{"compound": "Zn2CaN2", "space_group": "P63/mmc", "method": "hybrid DFT (HSE06)", "calculated band gap [eV]": 1.61, "experiment": "Zn2CaN2 (trigonal, isostructural to CaMg2N2, P-3m1): band gap 1.92 eV (ceramic, 300 K, photoluminescence)"}
{"compound": "CsLuS2", "space_group": "P63/mmc", "method": "hybrid DFT (HSE06)", "calculated band gap [eV]": 3.06}
{"compound": "NdKGeS4", "space_group": "P21", "method": "HSEsol", "remark": "4f levels left out", "calculated band gap [eV]": 3.30}
{"compound": "Al3AgS5", "space_group": "P1", "method": "DD-r²SCANH with spin-orbit coupling", "calculated band gap [eV]": 4.55}
{"compound": "orthorhombic MoO3", "method": "DD-r²SCANH with spin-orbit coupling", "calculated band gap [eV]": 3.88, "experiment": "band gap 3.0 eV (orthorhombic layered)"}
{"compound": "OsLuPb2O6", "space_group": "P21/c", "method": "DFT (r2SCAN)", "calculated band gap [eV]": 0.58}
{"compound": "Zn2Ni3Sc", "space_group": "P6/mmm", "method": "DFT-PBE", "calculated band gap [eV]": 0.00}
{"compound": "HgRbSb", "space_group": "P-6m2", "method": "HSEsol", "calculated band gap [eV]": 0.00}
{"compound": "Li(NH3)I", "space_group": "Cmc21", "method": "hybrid DFT (HSE06)", "calculated band gap [eV]": 5.16}
{"compound": "CsLi2BP2", "space_group": "I4/mmm", "method": "hybrid DFT (HSE06)", "calculated band gap [eV]": 2.44}
{"compound": "BiTeF", "space_group": "P63mc", "method": "r²SCAN+D4", "calculated band gap [eV]": 1.36}
{"compound": "Al8Sc3Si", "space_group": "P4/mmm", "method": "DFT-PBE", "calculated band gap [eV]": 0.00}